Computed values

| Compound | Symmetry | Case | Method | Remark | Maximum zone-center phonon frequency (no LO-TO splitting) [1/cm] | experimental value |
|---|---|---|---|---|---|---|
| Pb2YPS6 | Fm-3m | - | PBEsol | without LO-TO splitting | 423 | - |
| ferroelectric LiNbO3 | R3c | -1.5% biaxial strain in the (0001) plane | PET-MAD-S 1.6 (machine-learned potential) | without LO-TO splitting | 869 | unstrained LiNbO3 (R-3): highest zone-centre phonon = 738 cm⁻¹ (powder, Raman scattering) |
| boron nitride (BN) | F-43m | +2.4% strain applied along the [110] axis | non-SCC DFTB (tight binding) | without LO-TO splitting | 887 | unstrained BN (zinc blende, F-43m): highest zone-centre phonon = 1055 cm⁻¹ (UV Raman) |
| Cd2SSe | P3m1 | - | Stillinger-Weber (force field) | without LO-TO splitting | 363 | - |
| chalcopyrite copper gallium diselenide | - | +1% axial strain along [001] at fixed cross-section | PBEsol | without LO-TO splitting | 241 | unstrained CuGaSe2 (chalcopyrite, I-42d): highest zone-centre phonon = 273 cm⁻¹ (single crystal, E mode, Raman) |
| ZnHgSSe | P3m1 | - | Stillinger-Weber (force field) | without LO-TO splitting | 425 | - |
| Al2SbAs | P-4m2 | - | PET-OMAD-S (machine-learned potential) | without LO-TO splitting | 350 | - |
| Pb4C3Ge | P-4m2 | - | PBE+D3(BJ) | without LO-TO splitting | 487 | - |
| Bi2Te2S | R-3m | - | PBEsol+D3(BJ) | without LO-TO splitting | 199 | - |
| CuAu-ordered InGaSb2 | P-4m2 | -1% uniaxial strain along [110] | PBEsol | without LO-TO splitting | 203 | - |
| Ti2Si3C5 | P3m1 | -0.5% strain applied along the [0001] axis | PBEsol | without LO-TO splitting | 854 | - |
| gallium nitride (GaN) | - | biaxial ε∥ = -1.5%, (11-20) plane | Tersoff (force field) | without LO-TO splitting | 811 | unstrained GaN (P63mc): highest zone-centre phonon = 692 cm⁻¹ (300 K, inelastic x-ray scattering) |
| GaInPAs | Pmm2 | +2.4% strain applied along the [010] axis | AM05 | without LO-TO splitting | 321 | - |
| monoclinic aluminum niobate | - | - | PBE | without LO-TO splitting | 902 | - |
| In2Al8P5Sb5 | Cm | - | PET-OMAD-S (machine-learned potential) | without LO-TO splitting | 417 | - |
| Sn3STe2 | P-3m1 | - | SevenNet-0 (machine-learned potential) | without LO-TO splitting | 185 | - |